Simulation summary

crystal & symmetry & theory & remark & result & experiment \\
\hline
monoclinic Mn$_{2}$Co$_{3}$Li$_{5}$O$_{10}$ & C2 & DFT (r2SCAN) & - & largest atomic moment 2.59 μB; magnetisation 0.00 T; lead of parallel spins over the best other order -8 meV per magnetic atom & - \\
KCr3SiO8 & Cm & DFT (PBEsol) & the magnetic order is undecided & largest atomic moment 1.88 μB; magnetisation 0.61 T; lead of parallel spins over the best other order 0.0 meV per magnetic atom & - \\
tetragonal NiCo$_{3}$ & P4/mmm & DFT (r2SCAN) & - & largest atomic moment 2.04 μB; magnetisation 1.70 T; size of the spin polarisation at Fermi level 70 %; lead of parallel spins over the best other order 208 meV per magnetic atom & - \\
cubic MoNaRb$_{2}$F$_{6}$ & Fm$\bar{3}$m & DFT (PBEsol) & - & largest atomic moment 1.63 μB; magnetisation 0.00 T; lead of parallel spins over the best other order -1 meV per magnetic atom & - \\
Li3Ni2Sc3O8 & F222 & r2SCAN+U & - & largest atomic moment 1.68 μB; magnetisation 0.00 T; lead of parallel spins over the best other order -39 meV per magnetic atom & - \\
hexagonal PtGd$_{2}$Sb$_{2}$ & P6$_{3}$mc & DFT (r2SCAN) & - & largest atomic moment 7.09 μB; magnetisation 0.00 T; size of the spin polarisation at Fermi level 19 %; lead of parallel spins over the best other order -8 meV per magnetic atom & - \\
rhombohedral FeMn$_{3}$Y$_{2}$ & R$\bar{3}$m & DFT (r2SCAN) & - & largest atomic moment 3.83 μB; magnetisation 0.00 T; size of the spin polarisation at Fermi level 0.0 %; lead of parallel spins over the best other order -125 meV per magnetic atom & - \\
Li3Ni2Al3O8 & R-3m & DFT (r2SCAN) & - & largest atomic moment 1.55 μB; magnetisation 0.00 T & - \\
Fe3Pt & P4/mmm & DFT (r2SCAN) & - & largest atomic moment 3.13 μB; magnetisation 2.07 T; size of the spin polarisation at Fermi level 55 %; lead of parallel spins over the best other order 143 meV per magnetic atom & Fe0.75Pt0.25 (Pm-3m): saturation moment per atom = 2.15 μB; Fe3Pt (Cu3Au type, Pm-3m): ordered moment = 2.7 μB (for Fe, 4.2 K, atomically ordered) \\
monoclinic Fe$_{3}$Ca$_{2}$Sb$_{2}$O$_{12}$ & C2/m & r2SCAN+U & - & largest atomic moment 3.95 μB; magnetisation 0.00 T; lead of parallel spins over the best other order -5 meV per magnetic atom & - \\
orthorhombic U$_{2}$B$_{3}$C$_{2}$ & Cmmm & DFT (r2SCAN) & - & largest atomic moment 1.70 μB; magnetisation 0.00 T; size of the spin polarisation at Fermi level 0.0 %; lead of parallel spins over the best other order -100 meV per magnetic atom & - \\
trigonal Mn$_{3}$Li$_{5}$N$_{6}$ & P31m & DFT (r2SCAN) & - & largest atomic moment 2.62 μB; magnetisation 0.78 T; size of the spin polarisation at Fermi level 99 %; lead of parallel spins over the best other order 6.7 meV per magnetic atom & - \\